DFT results

crystal & space group & system & functional & remark & result & measured \\
\hline
La2SnN2S2 & P-6m2 & - & r2SCAN & - & formation energy -1.00 eV/atom & - \\
AgBaF$_{3}$ & #221 & - & PBE & - & volume 19.1 Å³/atom & - \\
TiNbAl$_{2}$ & #47 & - & PBE & - & density of states within about 0.2 eV of the Fermi level 0.671 states/eV per atom; mean Fermi velocity 3.829 10⁵ m/s & - \\
MoO$_{3}$ & - & ultrathin sheet & LDA & - & electron affinity 6.92 eV & - \\
SeSi$_{3}$O$_{8}$ & #5 & - & HSE06@PBE & - & calculated band gap 5.50 eV & - \\
rock-salt MnS & - & - & PBE & not the ground state & net magnetic moment 2.23 μB/atom & - \\
TiSe2 & - & sheet & CHGNet 0.3.0 (machine-learned potential) & - & mean in-plane Young's modulus of the sheet 15.46 N/m & - \\
W$_{3}$Ag & #166 & - & PBE & - & density of states within about 0.2 eV of the Fermi level 0.577 states/eV per atom; mean Fermi velocity 4.739 10⁵ m/s & - \\
vacancy-ordered double perovskite Cs$_{2}$SnI$_{6}$ & - & uniaxially strained by +1% along [111] & PBE & - & lattice constant a 12.07 Å; density 4.329 g/cm³; mean distance to the nearest neighbour 3.209 Å; shortest distance from Sn to its first shell of neighbours 2.911 Å; longest distance from Sn to its first shell of neighbours 2.911 Å; mean transverse strain -0.219 % & unstrained Cs2SnI6 (cubic vacancy-ordered perovskite, Fm-3m): a = 11.628 Å (powder XRD) \\
Ge$_{2}$SeTe & - & ultrathin sheet & rev-vdW-DF2 & - & hole mass (harmonic mean over directions) 0.138 m_e & - \\
CdCo$_{3}$O$_{4}$ & #221 & - & PBEsol & not the ground state & lowest optical phonon at the zone centre (negative if imaginary) -130.6 cm⁻¹ & - \\
BaIn$_{2}$Te$_{4}$ & - & ultrathin sheet & PBEsol & - & ionization energy 5.67 eV & - \\
NiSi & #59 & uniaxially strained by +3.6% along [010] & PET-OMat-S (machine-learned potential) & - & volume 11.6 Å³/atom & unstrained NiSi (Pnma): volume 12.10 Å³/atom (diffraction) \\
Na6Co2O5 & P42/mnm & - & PBE+U & - & formation energy -1.46 eV/atom & - \\
LaFeB$_{2}$ & #76 & - & PBE & - & volume 15.3 Å³/atom & - \\
GaSb & - & uniaxially strained by -0.8% along [001] & HSE06@PBE & - & calculated band gap 0.94 eV & unstrained GaSb (zincblende, F-43m): band gap 0.7 eV (300 K) \\
NbWS4 & - & sheet, -2% uniaxial strain in its plane, at right angles to a shortest lattice vector & PBEsol & - & density of states within about 0.2 eV of the Fermi level 0.466 states/eV per atom; energy relative to the unstrained cell 4.587 meV/atom; uniaxial stress, positive in tension -2.413 N/m & - \\
Si$_{5}$C$_{3}$ & #215 & -3% biaxial strain parallel to (001) & Tersoff (force field) & - & energy relative to the unstrained cell 32.94 meV/atom; mean in-plane stress, positive in tension -14.31 GPa & - \\
CdHgS2 & P-4m2 & - & PBE+D4 & - & volume 25.7 Å³/atom & - \\
PbBi & #123 & - & LAK & - & formation energy 0.13 eV/atom & - \\
PdMn3O7 & P21/m & - & PBE+U & - & net magnetic moment 0.75 μB/atom & - \\
InS & #12 & -0.5% biaxial strain parallel to (001) & revPBE+D3(BJ) & - & volume 22.5 Å³/atom & unstrained InS (Pnnm): volume 23.29 Å³/atom (diffraction) \\
MnFe2Ni & C2/m & +2% biaxial strain in the (001) plane & MEAM (force field) & - & volume 12.0 Å³/atom & - \\
alpha-Ta2C & P-3m1 & +2% biaxial strain in the (0001) plane, other dimensions held & SevenNet-0 (machine-learned potential) & - & energy relative to the unstrained cell 17.30 meV/atom; mean in-plane stress, positive in tension 9.531 GPa & - \\